Simulation summary

Calculations on the (100) surface of InGaN2 [Pmn21] (10.2 Å film) with HSE06@PBE yield an electron affinity (EA) of 4.6 eV.

With GGA-PBEsol, we obtain for As substituting for Sn in GeSiCSn [P3m1] (1 in 9) a density of states within about 0.4 eV of the Fermi energy of 0.141 states/eV per atom.

With r²SCAN, we obtain for the (110) facet of rock-salt PbS (4.2 Å film) (remark: doubtful: it includes the strain energy of another functional's geometry) a specific surface energy of 0.2 J/m2.

Calculations on the (100) facet of marcasite-type RuSb2 (12.0 Å film) with revPBE yield a vacuum work function of 4.5 eV.

With HSE, we obtain for a neutral vacancy on the S sublattice (V_{S}) in 2H-MoS2 [P6_3/mmc, No. 194] (under +1% of biaxial strain in the (0001) plane, 24-atom cell) a calculated largest gap near EF of 0.570 eV and a calculated gap between the highest occupied and lowest unoccupied levels of 0.570 eV.

With vdW-DF2, we obtain for Td-WTe2 a calculated E_gap of 0.0 eV. When WTe2 (1T' monolayer, Pmn21) is measured, the band gap is 0.06 eV (monolayer, film, doped, ARPES).

With GGA-PBEsol, we obtain for a sheet of Pt3S2Se4 an electron affinity (EA) of 4.4 eV.

With GGA-PBEsol, we obtain for a neutral Si-on-Pt antisite (Si_{Pt}) (site 1 of 2) in orthorhombic La1 Pt4 Si4 Y1 [Cmmm, No. 65] (30-atom cell, from the pure elements) a formation enthalpy of 1.1 eV.

With optB86b-vdW, we obtain for tetragonal B2 Mo3 [P4/mbm, No. 127] a density of states within about 0.4 eV of the Fermi energy of 0.527 states/eV per atom.

Calculations on trigonal Cd1 Mg1 O3 Zn1 [P3m1, No. 156] with GGA-PBE yield a CBM effective mass of 0.15 m_0.

Calculations on Cs4H4SeS3O16 [P1] with SevenNet-0 (machine-learned potential) yield a V/N of 18 A^3/atom.

Calculations on ZrN [P63/mmc] with r²SCAN yield a lattice constant a of 3.187 Å and a c of 5.489 Å.

With LDA, we obtain for rutile VO2 [P4_2/mnm, No. 136] a lattice constant a of 4.532 Å and a c of 2.720 Å. As measured, it has a = 4.555, c = 2.851 Å (rutile).

With LDA, we obtain for a nanosheet of Ga1 Sb1 Te3 a density of states within about 0.4 eV of the Fermi energy of 0.309 states/eV per atom.

Calculations on eta-AuSn4 [Ccce] with GGA-PBE yield a density of states within about 0.2 eV of the Fermi energy of 0.472 states/eV per atom.

Calculations on orthorhombic Mo1 Re1 S4 [Pmma, No. 51] with GGA-PBE (remark: doubtful: it includes the strain energy of another functional's geometry) yield a formation energy from the elements of -0.6 eV/atom.

Calculations on monoclinic Al4 As1 P2 Sb1 [Pm, No. 6] with HSE yield a calculated largest gap near EF of 1.357 eV and a calculated gap between the highest occupied and lowest unoccupied levels of 1.357 eV.

With GGA-PBEsol, we obtain for the (100) facet of tetragonal Al4 Cu1 Rh1 [I422, No. 97] (12.0 Å film) a vacuum work function of 4.3 eV.

With revPBE, we obtain for monoclinic Ge1 Sc2 Sn1 Te5 [Cm, No. 8] (remark: doubtful: it includes the strain energy of another functional's geometry) a formation energy referenced to the Cm phases of Ge2Sc2Te5 and Sn2Sc2Te5 of 2.982 meV atom⁻¹.

Calculations on tetragonal Al1 Cu1 Ni1 [I4mm, No. 107] with GGA-PBEsol yield a density of states within about 0.4 eV of the Fermi energy of 0.430 states/eV per atom.

Calculations on a neutral Pt vacancy (4-fold site) in NaPt2Se3 [P63mc] (24-atom cell) with PBE0 yield a calculated largest gap near EF of 0.919 eV and a calculated gap between the highest occupied and lowest unoccupied levels of 0.919 eV.

Calculations on a neutral Ge-on-Zn antisite in a sheet of ZnGeCl6 (32-atom cell) with HSE03 (remark: doubtful) yield a calculated largest gap near EF of 2.402 eV.

With GGA-PBE, we obtain for hexagonal Hf1 Ni2 Sb1 [P6_3/mmc, No. 194] a formation energy from the elements of -0.5 eV/atom.

Calculations on the (100) facet of tetragonal Co1 Ga3 [P4_2/mnm, No. 136] (12.5 Å film) with GGA-PBE yield a vacuum work function of 4.5 eV.

Calculations on rhombohedral Al2 O3 [R-3, No. 148] with LDA yield a calculated largest gap near EF of 5.860 eV and a calculated gap between the highest occupied and lowest unoccupied levels of 5.860 eV. Experiment gives Al2 O3 (sapphire, R-3c) a band gap of 9.0 eV.

Calculations on a nanosheet of monoclinic O4 P1 Sb1 [P2_1/m, No. 11] (2 layers) with r²SCAN+D3(BJ) yield a hole eff. mass (directional harmonic avg.) of 1.588 m_0.

With PBE+D3, we obtain for a sheet of Sb2Se2Te [R-3m] (2 layers) an electron affinity (EA) of 4.6 eV.

With rVV10, we obtain for Sb replacing Ge (Sb_{Ge}) (site 3 of 5) in monoclinic Ge5 Si11 [Pm, No. 6] (1 in 10) (remark: doubtful: it includes the strain energy of another functional's geometry) a substitutional energy of 1.1 eV.

With HSE06@PBE, we obtain for the (110) surface of 3C-SiC [F-43m] (9.2 Å film, hydrogen-capped) a calculated lowest direct band-gap energy E_dir of 2.973 eV. Measurements on bulk SiC (3C, F-43m) find a smallest direct gap of 6.0 eV (298 K).

With r²SCAN, we obtain for the (11-20) facet of trigonal Cd2 Se1 Te1 [P3m1, No. 156] (6.8 Å film) a valence band maximum below the vacuum level of 5.9 eV.

With GGA-PBE, we obtain for monoclinic Ge1 Si5 [C2/m, No. 12] a Voigt–Reuss–Hill shear modulus of 60.11 GPa, an E_VRH of 145.6 GPa, a Hill-averaged Poisson ratio of 0.211, a Vickers hardness predicted by an empirical model of 9.077 GPa, a longitudinal acoustic velocity (polycrystalline average) of 7.633 km s⁻¹ and a polycrystalline shear wave velocity of 4.620 km s⁻¹.

Calculations on Cd replacing Al (Cd_{Al}) in cubic Al2 Co1 Ru1 [Fm-3m, No. 225] (1 in 16) with GGA-PBEsol (remark: doubtful) yield a substitutional energy of 3.0 eV.